SevenNet-0+D3(BJ) (machine-learned potential) run on CO2 (Pbcn) finished: volume per atom = 14.7 Å³/atom [measured: CO2 (Pa-3): volume = 14.82 Å³/atom (150 K, diffraction)]
HSE06+D3 run on C2H6N10S2 (P-1) finished: calculated direct band gap = 3.478 eV